How well do first-principles methods describe orthorhombic black P?

Band gap: expt.: 0.28 eV (black phosphorus (orthorhombic, layered), 12 K, FTIR reflectivity); 0.31 eV (black phosphorus, single crystal, literature experiment); 0.31 eV (black, electrical and photoconductivity measurements); 0.3 eV (orthorhombic layered black phosphorus, electrical measurements) | calculated: GGA-PBE 0.13 eV; HSE 0.67 eV; r²SCAN 0.24 eV; G0W0@r2SCAN, by G0W0, as the ionisation rates use it 0.70 eV
Cohesive energy: expt.: 3.43 eV per atom (black phosphorus) | calculated: r²SCAN 3.39 eV/atom; GGA-PBE 3.48 eV/atom
Density: expt.: 2.7 g/cm³ (black, orthorhombic); 2.699 g/cm³ (black phosphorus, 293 K); 2.69 g/cm³ (black, orthorhombic, 295 K) | calculated: GGA-PBE 2.41 g/cm³; r²SCAN 2.48 g/cm³